monoclinic zirconium titanate in P2_1, #4 by LDA -> atomic volume 10.3 Å³/atom
monoclinic InSbGaAl2As5 in Cm, #8 by PBE+D3 -> atomic volume 26.1 Å³/atom
AuCu4 in R-3m by EAM (force field) -> atomic volume 12.7 Å³/atom
trigonal arsenic(III) iodide in P-31m, #162 by PET-OMat-S+D3(BJ) (machine-learned potential) -> atomic volume 37.0 Å³/atom [experiment: AsI3 (R-3): volume 40.19 Å³/atom (diffraction)]